DFT results

## AsPN2Cl4 (Cm), uniaxial [010] strain of +3%
PBE+D3(BJ) results
mean atomic volume: 24.5 Å³/atom

## Ti2CSi (Pmm2), +2.4% (001) biaxial strain
MACE-MPA-0 (machine-learned potential) results
mean atomic volume: 13.7 Å³/atom

## anatase IrO2 (I41/amd)
MACE-MPA-0 (machine-learned potential) results
mean atomic volume: 12.9 Å³/atom
experiment: IrO2 (P42/mnm): volume 10.68 Å³/atom (diffraction)

## ordered Ge0.5Si2.5N4 (Pm), uniaxial [010] strain of +3%
DFT (PBE) results
mean atomic volume: 11.2 Å³/atom

## Ca6As3Br2Cl (P31m)
vdW-DF2 results
mean atomic volume: 32.9 Å³/atom

## ZnFeTe2 (P-4m2)
MACE-MPA-0 (machine-learned potential) results
mean atomic volume: 28.9 Å³/atom

## Mg3PAs (Pmm2)
PET-OMat-S (machine-learned potential) results
mean atomic volume: 23.3 Å³/atom

## B1 lead monosulfide
DFT (PBEsol) results
mean atomic volume: 25.6 Å³/atom
experiment: volume 25.98 Å³/atom (200 K, diffraction)